Calculated properties

YPdIn (P-62m) (no spin) was studied in r2SCAN, where its volume equals 21.8 Å³/atom.
As measured, HfN (Fm-3m) has a volume of 11.53 Å³/atom (diffraction). B1 HfN was studied in r2SCAN, where its volume equals 11.6 Å³/atom.
Within r2SCAN+rVV10, Sc4Se3S (Pm-3m) (no spin) is found to have a volume of 19.5 Å³/atom.
Within HSE06, YAl7N8 (Cm) is found to have a volume of 11.2 Å³/atom.
Within r2SCAN, MnInSi (I4/mmm) is found to have a volume of 16.6 Å³/atom.
InHf4N3 (P6_3/mmc) was studied in r2SCAN, where its volume equals 14.1 Å³/atom.
Ba2MgMoO6 (Fm-3m) was studied in r2SCAN+rVV10, where its volume equals 13.1 Å³/atom.
YW15C16 (Fmm2) was studied in r2SCAN, where its volume equals 10.7 Å³/atom.
Within r2SCAN+rVV10, Ag4SnSe4 (Cmcm) is found to have a volume of 25.1 Å³/atom.
TbRuGa3 (Pm-3m) was studied in r2SCAN, where its volume equals 17.4 Å³/atom.
Experiment gives Mg2SiO4 (Imma) a volume of 9.61 Å³/atom (diffraction). Within r2SCAN+rVV10, wadsleyite (Mg2SiO4) (Imma) is found to have a volume of 9.5 Å³/atom.
Within r2SCAN, La6Mg22Al (Fm-3m) is found to have a volume of 27.2 Å³/atom.
Within r2SCAN+rVV10, Ca2Mg3Al (P6_3/mmc) is found to have a volume of 25.9 Å³/atom.
Ac2Ni2Cl (R-3m) was studied in r2SCAN+rVV10, where its volume equals 25.2 Å³/atom.
Within r2SCAN, Sm8ZrPd7Sb16 (I-4m2) is found to have a volume of 24.5 Å³/atom.
WNiP2 (P6_3/mmc) was studied in r2SCAN, where its volume equals 13.4 Å³/atom.
Within r2SCAN+U, CaCu3O4 (Pm-3n) is found to have a volume of 10.7 Å³/atom.
Within r2SCAN, Nb3Zn3N (Fd-3m) is found to have a volume of 14.0 Å³/atom.
Within r2SCAN, Sc2Ni4Ga3 (Cmce) is found to have a volume of 14.2 Å³/atom.
Ti8W2Ir (C2/m) was studied in PBEsol, where its volume equals 15.7 Å³/atom.
Ca2Cl3F (Ibam) was studied in r2SCAN+rVV10, where its volume equals 20.9 Å³/atom.
Within HSE06, Ga2GeS (I-42d) is found to have a volume of 22.3 Å³/atom.
Ta7V6 (R-3m) was studied in r2SCAN, where its volume equals 16.0 Å³/atom.
Within r2SCAN, Nb15C8Sb (Cm) is found to have a volume of 14.3 Å³/atom.
Within r2SCAN, Hf2ZrGe2 (P4/mbm) is found to have a volume of 18.9 Å³/atom.
Cu3AlSe4 (I-42m) was studied in r2SCAN+rVV10, where its volume equals 20.7 Å³/atom.
ZrNi2Rh (Cmcm) was studied in r2SCAN, where its volume equals 13.7 Å³/atom.
In the lab, GaAs (F-43m) shows a volume of 22.59 Å³/atom (diffraction). Within r2SCAN+rVV10, GaAs is found to have a volume of 22.5 Å³/atom.
Within HSE06, CaY2Ge4O12 (Cmme) is found to have a volume of 13.4 Å³/atom.
RhPt (R-3m) was studied in r2SCAN, where its volume equals 14.5 Å³/atom.
SnTe5 (P2/m) was studied in r2SCAN+rVV10, where its volume equals 32.2 Å³/atom.
Within r2SCAN+rVV10, Na2ZrTe3 (C2/m) is found to have a volume of 29.4 Å³/atom.